Computed values

According to DFT-r2SCAN, Au substituting for Mn in Na2PbMnCl6 (R3) (1 in 4) has a lattice parameter along the a axis of 6.921 angstrom, an average of the 6 shortest interatomic distances from the doping site of 2.615 angstrom and a volumetric strain based on volume per atom of 0.639 %.
According to DFT-r2SCAN, NiCoSi2 (Pmc21) has a lattice parameter along the a axis of 3.118 angstrom, a b of 5.774 angstrom, a unit-cell parameter c of 5.181 angstrom, a mass per unit volume of 6.188 g cm⁻³, an average nearest-neighbor distance of 2.259 angstrom and a minimum interatomic distance of 2.245 angstrom.
At the DFT-r2SCAN level, a P_Se center (site 1 of 2) in BiCu2YO2Se2 (P4mm) (substitution level 1/8) shows a lattice parameter along the a axis of 3.880 angstrom, a unit-cell parameter c of 8.916 angstrom, an average of the 4 shortest interatomic distances from the doping site of 2.299 angstrom and a volumetric strain based on volume per atom of -0.152 %.
According to DFT-r2SCAN, WV2 (P-3m1) has a lattice parameter along the a axis of 4.262 angstrom, a unit-cell parameter c of 2.695 angstrom, a mass per unit volume of 11.19 g cm⁻³, an average nearest-neighbor distance of 2.613 angstrom and a minimum interatomic distance of 2.613 angstrom.
According to DFT-r2SCAN, a Sb_Sn center in SnZr2 (P4/nmm) (substitution level 1/8) has a lattice parameter along the a axis of 4.127 angstrom, a unit-cell parameter c of 8.085 angstrom, an average of the 9 shortest interatomic distances from the doping site of 3.006 angstrom and a volumetric strain based on volume per atom of -0.199 %.
At the DFT-r2SCAN level, a Zr_Hf center in Ni3IrHf2Si4 (P-4m2) (substitution level 1/8) shows a lattice parameter along the a axis of 3.742 angstrom, a unit-cell parameter c of 9.836 angstrom, an average of the 16 shortest interatomic distances from the doping site of 2.982 angstrom and a volumetric strain based on volume per atom of 0.159 %.
According to DFT-r2SCAN, a Sr_K center in K2H2FeOF5 (C2/c) (substitution level 1/8) has a lattice parameter along the a axis of 9.631 angstrom, a b of 7.814 angstrom, a unit-cell parameter c of 7.893 angstrom, an average of the 7 shortest interatomic distances from the doping site of 2.516 angstrom and a volumetric strain based on volume per atom of -0.917 %.
At the r2SCAN+rVV10 level, 1T-TiSe2 shows a lattice parameter along the a axis of 3.541 angstrom and a unit-cell parameter c of 6.086 angstrom. Experimentally, it has a = 3.54 Å.
According to DFT-r2SCAN, a Fe_Ru center in CuRuO4 (Pnc2) (substitution level 1/4) has a lattice parameter along the a axis of 4.878 angstrom, a b of 4.356 angstrom, a unit-cell parameter c of 5.513 angstrom, an average of the 6 shortest interatomic distances from the doping site of 1.872 angstrom and a volumetric strain based on volume per atom of -2.957 %.
According to DFT-r2SCAN, Y4Zn3Al (R-3m) has a lattice parameter along the a axis of 5.059 angstrom and a unit-cell parameter c of 24.81 angstrom.
At the DFT-r2SCAN level, a Te_As center in B4P2AsSb (P-4m2) (substitution level 1/8) shows a lattice parameter along the a axis of 3.379 angstrom, a unit-cell parameter c of 9.626 angstrom, an average of the 4 shortest interatomic distances from the doping site of 2.227 angstrom and a volumetric strain based on volume per atom of 0.911 %.
At the DFT-r2SCAN level, Zn2Au2Mg3 (Cmmm) shows a lattice parameter along the a axis of 4.065 angstrom, a b of 19.09 angstrom and a unit-cell parameter c of 3.085 angstrom.
According to DFT-r2SCAN, MgSnIn4Se8 (R3m) has a lattice parameter along the a axis of 8.175 angstrom and a unit-cell parameter c of 19.82 angstrom.
At the DFT-HSE06 level, a Hf_Zr center (site 2 of 2) in Zr3Y4O12 (P-1) (substitution level 1/6) shows a lattice parameter along the a axis of 6.295 angstrom, a b of 6.351 angstrom, a unit-cell parameter c of 6.547 angstrom, an average of the 6 shortest interatomic distances from the doping site of 2.106 angstrom and a volumetric strain based on volume per atom of -0.060 %.
According to DFT-r2SCAN, Cu2Ni5Ti (I4/mmm) has a lattice parameter along the a axis of 3.597 angstrom and a unit-cell parameter c of 13.79 angstrom.
According to DFT-r2SCAN, a Mn_Ru center in RuH (Fm-3m) (substitution level 1/16) has a lattice parameter along the a axis of 3.970 angstrom, an average of the 6 shortest interatomic distances from the doping site of 2.024 angstrom and a volumetric strain based on volume per atom of 0.029 %.
At the DFT-r2SCAN level, Ge5Si3 (Amm2) shows a lattice parameter along the a axis of 3.947 angstrom, a b of 7.888 angstrom and a unit-cell parameter c of 11.15 angstrom.
According to r2SCAN+D3(BJ), a Nb_Sn center (site 2 of 3) in Sn3HfS8 (Pm) (substitution level 1/6) has a lattice parameter along the a axis of 6.314 angstrom, a b of 3.657 angstrom, a unit-cell parameter c of 11.84 angstrom, an average of the 6 shortest interatomic distances from the doping site of 2.495 angstrom and a volumetric strain based on volume per atom of -1.017 %.
According to DFT-r2SCAN, a P_C center (next to 3 Mo and 3 Ti) in Mo3Ti5C2N2 (C2) (substitution level 1/6) has a lattice parameter along the a axis of 5.972 angstrom, a b of 8.726 angstrom, a unit-cell parameter c of 5.994 angstrom, an average of the 6 shortest interatomic distances from the doping site of 2.279 angstrom and a volumetric strain based on volume per atom of 2.837 %.
At the DFT-HSE06 level, a F_O center (site 2 of 6) in TaScMgO5 (Amm2) (substitution level 1/30) shows a lattice parameter along the a axis of 10.25 angstrom, a b of 3.904 angstrom, a unit-cell parameter c of 10.16 angstrom, an average of the 4 shortest interatomic distances from the doping site of 2.310 angstrom and a volumetric strain based on volume per atom of 0.876 %.
According to DFT-r2SCAN, a Si_Cu center in auricupride (Cu3Au) (substitution level 1/24) has a lattice parameter along the a axis of 3.738 angstrom, an average of the 12 shortest interatomic distances from the doping site of 2.639 angstrom and a volumetric strain based on volume per atom of 0.127 %.
At the DFT-r2SCAN level, a Zn_Pd center in AuPdTi6 (Pm-3) (substitution level 1/4) shows a lattice parameter along the a axis of 5.064 angstrom, an average of the 12 shortest interatomic distances from the doping site of 2.842 angstrom and a volumetric strain based on volume per atom of 0.040 %.
According to DFT-PBEsol, a Si_V center in zircon VGdO4 (substitution level 1/6) has a lattice parameter along the a axis of 7.165 angstrom, a unit-cell parameter c of 6.278 angstrom, an average of the 4 shortest interatomic distances from the doping site of 1.641 angstrom and a volumetric strain based on volume per atom of -0.835 %.
According to DFT-r2SCAN, an In_Pd center in L11 AgPd (R-3m) (substitution level 1/16) has a lattice parameter along the a axis of 2.831 angstrom, a unit-cell parameter c of 13.93 angstrom, an average of the 12 shortest interatomic distances from the doping site of 2.858 angstrom and a volumetric strain based on volume per atom of 0.983 %.